DFT results

[LMBJ] ordered TlKSe₀.₅S₀.₅ [Pmc2₁], (1,1) superlattice: theoretical E_g = 2.06 eV
[TM] ordered Zr₀.₅Ti₀.₅SeHBr [R3m], (1,1) superlattice (remark: doubtful: it includes the strain energy of another functional's geometry): E_f = -1.16 eV/atom
[GGA-PBEsol] manganese telluride (MnTe) [Fm3̄m] (remark: not the ground state): E_f = 0.06 eV/atom; vs lab value: MnTe (P63/mmc): formation enthalpy -111.3 kJ/mol (powder, 298 K, calorimetry)
[GGA-PBEsol] B19 IrW: E_f = -0.31 eV/atom
[GGA-PBEsol] Ga₂S₂Se₂Zn [P4̄2m], (2,2) superlattice (remark: doubtful): hole eff. mass (directional harmonic avg.) = 0.753 m0
[GGA-PBEsol] MoPt2Co [Cmcm]: electronic density of states near the Fermi level (within about 0.4 eV) = 1.038 states/eV per atom, spin polarisation of the electronic states near the Fermi level = -16.63 %, max. atomic spin moment m_s = 0.712 μB
[r²SCAN] intermetallic SnAu [P6/mmm], (1,1) superlattice: electronic density of states near the Fermi level (within about 0.4 eV) = 0.494 states/eV per atom
[HSE06+D3] ordered GeIn₀.₅Ga₀.₅BiSe [P3m1], (1,1) superlattice: theoretical E_g = 0.68 eV
[r²SCAN] barium lead titanium oxide (BaPbTi₂O₆) [P4mm], (1,1) superlattice: 50th-percentile optical transition energy = 6.362 eV
[PBEsol+D3(BJ)] ordered Mg₀.₅Zn₀.₅S₀.₂₅Se₀.₇₅ [Cm] (remark: doubtful: it includes the strain energy of another functional's geometry): E_f = -0.94 eV/atom
[MACE-MPA-0 (machine-learned potential)] ordered Ta₀.₅Nb₀.₅RuCoAl [P4̄m2], (1,1) superlattice: compression modulus = 234 GPa
[r²SCAN] LiNbO3-type GeO₃Zn [R3c]: E_onset (α = 10 μm⁻¹) = 4.238 eV, 589 nm reflectivity = 12.45 %, refractive index at a wavelength of 589 nm = 2.090, absorption index k at 589 nm = 0.000, refractive index at a wavelength of 193 nm = 2.291, absorption index k at 193 nm = 0.491
[r²SCAN] intermetallic Sr₂Ca₂NiCo₃ [Pmm2], (1,1) superlattice: magnetic moment per atom = 0.49 μB per atom
[AM05] GaNiPdSiSr [Pma2], (2,2) superlattice: theoretical E_g = 0.00 eV
[r²SCAN] intermetallic Mg₂LiY [P4/mmm], (1,1) superlattice: E_f = -0.06 eV/atom
[PBEsol+DMFT] intermetallic Ti₂Ru₃Bi₂ [R3m]: largest paramagnetic-state d-shell local moment at long times = 0.045 μB, largest instantaneous d-shell magnetic moment = 1.573 μB
[GGA-PBEsol] indium bismuth vanadium oxide (InBiV₂O₈) [P2/c], (2,2) superlattice: m_e* = 1.34 m0
[HSE] Ta6FeRu [C2/m], 2 + 2 superlattice: electronic density of states near the Fermi level (within about 0.4 eV) = 0.499 states/eV per atom
[r²SCAN] intermetallic TiNi₂Pt₂ [P2/m], (1,1) superlattice: mean atomic volume = 13.6 Å3/atom
[MACE-MPA-0 (machine-learned potential)] Zn2InGaP2O2 [Pm], 1 + 1 superlattice: E_f = -0.83 eV/atom
[GGA-PBEsol] LiLuPdSi [F-43m]: compression modulus = 111 GPa
[HSE] Ti2Rh [C2/m]: theoretical E_g = 0.00 eV; vs lab value: Ti2Rh (phase not stated): band gap 0 eV (a metal, no gap)
[r²SCAN] CaLaCu2Si2Ge2 [Amm2], 1 + 1 superlattice: E_f = -0.53 eV/atom
[HSE] intermetallic CoSnPb [P4/nbm], (2,2) superlattice: electronic density of states near the Fermi level (within about 0.4 eV) = 0.433 states/eV per atom